Within PET-OMat-S (machine-learned potential), wurtz-stannite Ag2ZnSiS4 (-1% biaxial strain in the (001) plane) is found to have a volume of 21 Å^3/atom.
MgPbPAs [I212121] was studied in PET-MAD-S 1.6 (machine-learned potential), where its volume equals 28 Å^3/atom.
Within r2SCAN meta-GGA, PtAuIn2 [P-3m1] is found to have a volume of 21 Å^3/atom.
Within r2SCAN meta-GGA, MgAl2GeN4 [I-42m] (+1.5% biaxial strain in the (100) plane) is found to have a volume of 11 Å^3/atom.
Within optB88-vdW, BeHg3Te2S2 [Cmm2] is found to have a volume of 28 Å^3/atom.
AgAlSe2 (silver aluminum selenide) [P-4m2] was studied in r2SCAN meta-GGA, where its volume equals 25 Å^3/atom. When AgAlSe2 (I-42d) is measured, the volume is 23.83 Å³/atom (diffraction).
MoPt2-type WPt2 (at 8 GPa) was studied in DFT (PBEsol), where its volume equals 15 Å^3/atom.
CuGaSiSe4 [I-4] was studied in OFR2, where its volume equals 23 Å^3/atom.
SrGe4O9 [C2] was studied in r2SCAN meta-GGA, where its volume equals 13 Å^3/atom. Measurements on SrGe4O9 (P321) find a volume of 12.60 Å³/atom (293 K, diffraction).
CaCdCu4O6 [Pmm2] (-1.5% biaxial strain in the (100) plane) was studied in r2SCAN meta-GGA, where its volume equals 12 Å^3/atom.
Within OFR2, ZrTe (zirconium monotelluride) [P-6m2] (-1.5% uniaxial strain along [11-20]) is found to have a volume of 24 Å^3/atom. Measurements on unstrained ZrTe (P-6m2) find a volume of 23.63 Å³/atom (diffraction).
GeS2 (germanium disulfide) [I-42d] (-1.2% biaxial strain in the (110) plane) was studied in rev-vdW-DF2 (remark: doubtful: it relaxed to a cell whose proportions differ from the given one's by over 8%), where its volume equals 23 Å^3/atom. As measured, unstrained GeS2 (I-42d) has a volume of 22.88 Å³/atom (diffraction).
CaLa2Zn [P4/mmm] was studied in r2SCAN meta-GGA, where its volume equals 34 Å^3/atom.
Within DFT (PBEsol), LiNiBr4 [I-4] (remark: not the ground state) is found to have a volume of 29 Å^3/atom.
HfSeTe [P3m1] (at 1.5 GPa) was studied in HSE06+D3(BJ), where its volume equals 25 Å^3/atom.
HfV3Si2C2 [P3m1] was studied in DFT (PBEsol), where its volume equals 12 Å^3/atom.
AgPbBrCl2 [Pm] was studied in HSE06 hybrid DFT, where its volume equals 35 Å^3/atom.
ordered Cd0.25Zn0.75Se0.75Te0.25 [Pmm2] was studied in HISS+SOC, where its volume equals 25 Å^3/atom.
Be3HgTe4 [P-43m] (-3% biaxial strain in the (110) plane) was studied in DFT-LDA, where its volume equals 23 Å^3/atom.
Within DFT (PBEsol), SrN6 [Fddd] is found to have a volume of 15 Å^3/atom.
ordered Hg0.2Zn0.8Se0.2Te0.8 [Cm] (+0.75% biaxial strain in the (001) plane) was studied in Stillinger-Weber (force field), where its volume equals 28 Å^3/atom.
Within DFT (PBEsol), BeZn3Se2Te2 [Pmm2] (at 3 GPa) is found to have a volume of 23 Å^3/atom.
MoWRh4Cu2 [Cmmm] was studied in r2SCAN+SOC, where its volume equals 14 Å^3/atom.
Within PET-OMat-S+D3(BJ) (machine-learned potential), LiHgBr3 [C2/m] is found to have a volume of 29 Å^3/atom.